Simulation summary

Within rVV10, Sn4SSe3 [Cc] (remark: doubtful: the k-mesh, or the interpolation on it, may be too coarse) is found to have a cell volume per atom of 28 Å^3/atom.
Within PBE, CoNi3Cu8 [Pm-3m] is found to have a cell volume per atom of 14 Å^3/atom.
K3Cu3As2 [R-3m] (-1.5% biaxial strain in the (0001) plane) was studied in LDA, where its cell volume per atom equals 22 Å^3/atom.
RuZrMo4N6 [P3m1] (+1% uniaxial strain along [1-100]) was studied in SevenNet-0 (machine-learned potential), where its cell volume per atom equals 11 Å^3/atom.
Within LAK, WMoNi2 [Pmm2] (+1.6% biaxial strain in the (100) plane) is found to have a cell volume per atom of 14 Å^3/atom.
Within PET-OMAD-S (machine-learned potential), Nb3AsP2 [C2] (+1.6% biaxial strain in the (001) plane) is found to have a cell volume per atom of 17 Å^3/atom.
Pt4S3Se5 [P3m1] (P3m1 order with 12% unlike pairs) was studied in rev-vdW-DF2, where its cell volume per atom equals 20 Å^3/atom.
Ga4AlAsPSb3 [P1] (P1 order with 80% unlike pairs) was studied in r2SCAN, where its cell volume per atom equals 26 Å^3/atom.
Within LDA, Mn4Ni3Pd [Im-3m] is found to have a cell volume per atom of 12 Å^3/atom.
Within PBEsol, ZrTiMo2Si4 [Pmm2] is found to have a cell volume per atom of 15 Å^3/atom.
Within rigid-ion Morse (force field), γ-Ca2SiO4 [Pnma] (-2% biaxial strain in the (100) plane) is found to have a cell volume per atom of 14 Å^3/atom. In the lab, unstrained Ca2SiO4 (Pnma) shows a volume of 14.02 Å³/atom (diffraction).
TlAlF4 [P4/mmm] (+3% uniaxial strain along [001]) was studied in PET-OMAD-S (machine-learned potential), where its cell volume per atom equals 14 Å^3/atom. Measurements on unstrained TlAlF4 (P4/mmm) find a volume of 14.23 Å³/atom (diffraction).
Within PBEsol, Cs6OCl4 [R-3c] (+1.6% uniaxial strain along [11-20]) is found to have a cell volume per atom of 38 Å^3/atom. Experiment gives unstrained Cs6OCl4 (R-3c) a volume of 38.18 Å³/atom (diffraction).
WMo2ReSe8 [Pmm2] was studied in GFN1-xTB (tight binding) (remark: doubtful: it relaxed to a cell whose proportions differ from the given one's by over 8%), where its cell volume per atom equals 19 Å^3/atom.
ReSnS2Se2 [P3m1] was studied in rev-vdW-DF2, where its cell volume per atom equals 22 Å^3/atom.
HfVO4 [Cmmm] (at 4 GPa) was studied in PBEsol, where its cell volume per atom equals 11 Å^3/atom.
Sn3Si5 [P3m1] was studied in GFN1-xTB (tight binding), where its cell volume per atom equals 25 Å^3/atom.
Within r2SCAN, PtZnSn2 [P-3m1] is found to have a cell volume per atom of 21 Å^3/atom.
Within MACE-MPA-0 (machine-learned potential), anatase (TiO2) is found to have a cell volume per atom of 12 Å^3/atom. In experiments on it, the volume is 11.36 Å³/atom (diffraction).
Within PBE, PtPd2GaAl2 [Cmmm] is found to have a cell volume per atom of 15 Å^3/atom.
Ti4CN3 [Pmmm] (at 3 GPa) was studied in PBEsol, where its cell volume per atom equals 9 Å^3/atom.
Within PBE, 3R-CaSi2 (+1.2% biaxial strain in the (0001) plane) is found to have a cell volume per atom of 23 Å^3/atom. As measured, unstrained CaSi2 (P-3m1) has a volume of 22.25 Å³/atom (diffraction).
Within PBE, ZrTiSi2 [Pmn2_1] (+2% biaxial strain in the (010) plane) is found to have a cell volume per atom of 17 Å^3/atom.
Within PBE, Co2ZrSi2 [I4/mmm] is found to have a cell volume per atom of 14 Å^3/atom.